HSE06 gives CdYCsSe3 [Cmcm] a calculated band gap of 3.14 eV. In experiments on CdYCsSe3 (Cmcm), the optical gap is 2.54 eV (for light along the 11.1 Å axis, at an unstated temperature, by optical absorption, on a single crystal). r²SCAN+U predicts that Ti4Sr3BaO12 [P4/mmm] has a volume of 12.2 Å³/atom.